Computed values

formula  symmetry  system  functional  remark  result  measured
monoclinic Ge<sub>2</sub>Sb<sub>2</sub>Se<sub>2</sub>Te<sub>3</sub>  Cm  +0.75% biaxial strain in the (100) plane  SevenNet-l3i5 (machine-learned potential)  -  mean atomic volume 30.3 Å³ per atom  -
monoclinic LuSbAs  C2  -  PBEsol  -  mean atomic volume 23.0 Å³ per atom  -
Fe4Pd2AlBi  R3m, #160  -  PET-OMat-S (machine-learned potential)  -  ΔE<sub>f</sub> 0.00 eV atom⁻¹  -
baddeleyite-type TiO<sub>2</sub>  P2<sub>1</sub>/c  +3% biaxial strain in the (100) plane, other dimensions held  PBEsol  doubtful  largest Ti–ligand distance in the first coordination shell 2.442 Å  -
rhombohedral Zr<sub>3</sub>Si<sub>3</sub>N<sub>8</sub>  R3  -  PET-OMAD-S (machine-learned potential)  -  K<sub>0</sub> 157 GPa  -
cubic SrSnO<sub>3</sub>  -  -  PBEsol  -  relative permittivity ε<sub>r</sub> (electronic contribution, averaged over directions) 4.294; long-wavelength refractive index n<sub>∞</sub> averaged over polarisation directions 2.072; extraordinary minus ordinary refractive index 0.000  -
rock salt RbI  Fm-3m  at 1 GPa  r2SCAN  -  calculated band gap 4.62 eV  RbI (rocksalt, Fm-3m) at ambient pressure: band gap 6.1 eV
HfSeTe  P3m1  -  LAK  -  DOS within ~0.2 eV of E<sub>F</sub> 0.121 states/eV per atom  -
trigonal Ga<sub>2</sub>AlAs<sub>3</sub>  P3m1  -  HSE06@PBE  -  calculated band gap 1.73 eV  -
cubic IrIn  Pm-3m  +3% biaxial strain in the (001) plane, other dimensions held  PBE  -  nearest-neighbor distance averaged over all atoms 2.877 Å; shortest Ir–neighbor distance in the first coordination shell 2.877 Å; largest Ir–ligand distance in the first coordination shell 2.877 Å  -
rhombohedral RbLuF<sub>4</sub>  R-3m  -  PBEsol  -  min. optical phonon freq. at Γ (imag. as negative) 64.03 1/cm; relative permittivity ε<sub>r</sub> (electronic contribution, averaged over directions) 2.280; long-wavelength refractive index n<sub>∞</sub> averaged over polarisation directions 1.510; extraordinary minus ordinary refractive index 0.010  -
orthorhombic SrZrO<sub>3</sub>  Pnma  +0.75% uniaxial strain along [010]  HSEsol  -  calculated smallest direct gap 5.336 eV  -
Hf<sub>2</sub>S<sub>3</sub>Se  -  freestanding sheet  PBE  -  lattice parameter a 3.674 Å; length of lattice vector b 6.358 Å; nearest-neighbor distance averaged over all atoms 2.569 Å; thickness between the outermost atoms 3.060 Å; shortest S–neighbor distance in the first coordination shell 2.542 Å; largest S–ligand distance in the first coordination shell 2.560 Å  -
Al6Sb5Bi  P-4m2  -  PBE  -  ΔE<sub>f</sub> -0.13 eV atom⁻¹  -
rhombohedral InGaSSe  R3m  -  MACE-MPA-0+D3(BJ) (machine-learned potential)  -  K<sub>0</sub> 26 GPa  -
rhombohedral Ti<sub>2</sub>Nb<sub>3</sub>N<sub>5</sub>  R-3m  -0.5% biaxial strain in the (11-20) plane  PBE  -  ε<sub>⊥</sub> (normal to the (11-20) plane) 0.401 %  -
WReO<sub>6</sub>  -  freestanding sheet  SevenNet-0 (machine-learned potential)  without LO-TO splitting  highest Γ-point phonon frequency 1011 1/cm  -
YScSb4  Amm2  -1.2% biaxial strain in the (100) plane  PET-OMat-S (machine-learned potential)  -  mean atomic volume 25.9 Å³ per atom  -
CuSbOSe  R3m  at 4 GPa  PBE+D4  -  mean atomic volume 17.9 Å³ per atom  -
monoclinic Sn<sub>2</sub>PbSiGe<sub>4</sub>  Pm  -  PBEsol  -  ΔE<sub>f</sub> 0.15 eV atom⁻¹  -
trigonal SiGe  P3m1  -  GFN1-xTB (tight binding)  -  mean atomic volume 23.0 Å³ per atom  -
orthorhombic Pt<sub>3</sub>Cd<sub>3</sub>In<sub>2</sub>  Pmm2  -  MACE-MPA-0 (machine-learned potential)  -  min. optical phonon freq. at Γ (imag. as negative) 11.95 1/cm  -
tetragonal Ba<sub>2</sub>BiNbO<sub>6</sub>  P4/mmm  on the lattice of Sr2BiNbO6  PBEsol  -  DOS within ~0.2 eV of E<sub>F</sub> 0.133 states/eV per atom  -
orthorhombic Al<sub>3</sub>As<sub>2</sub>Sb  Imm2  +2% biaxial strain in the (001) plane, other dimensions held  HSE06@PBE  -  calculated band gap 1.71 eV  -
rhombohedral BiRuFe<sub>2</sub>O<sub>6</sub>  R3  -  r2SCAN  -  DOS within ~0.2 eV of E<sub>F</sub> 0.491 states/eV per atom; spin polarisation near the Fermi level -99.02 %; maximum local spin moment 3.917 μB  -
willemite-II Si3N4  I-43d  -2% biaxial strain in the (001) plane  GFN1-xTB (tight binding)  -  calculated smallest direct gap 4.814 eV  unstrained Si3N4 (Fd-3m): band gap 4.85 eV (powder, soft X-ray emission and absorption)
RuFeCl<sub>6</sub>  -  freestanding sheet  HSE06  doubtful  electron work function 6.29 eV  -
rock-salt ScN  Fm-3m  -  PET-OMat-S (machine-learned potential)  -  K<sub>0</sub> 196 GPa  bulk modulus 221 GPa (powder, synchrotron XRD in a diamond anvil cell to 53.9 GPa)
trigonal InGaAsSb  P3m1  on the lattice of InGaPSb  PBE  -  DOS within ~0.2 eV of E<sub>F</sub> 0.061 states/eV per atom  -
AgCuHgI4  P222  +1.6% biaxial strain in the (100) plane  GFN1-xTB (tight binding)  -  energy difference ΔE with respect to the unstrained lattice 1.339 meV/atom; average in-plane stress (σ<sub>xx</sub> + σ<sub>yy</sub>)/2 (tensile > 0) 0.363 GPa  -
trigonal Cd<sub>5</sub>ZnS<sub>5</sub>Se  P31m  -  PBEsol  without LO-TO splitting  highest Γ-point phonon frequency 299 1/cm  -
Al4PAs3  Pmm2  -  r2SCAN  -  mean atomic volume 22.2 Å³ per atom  -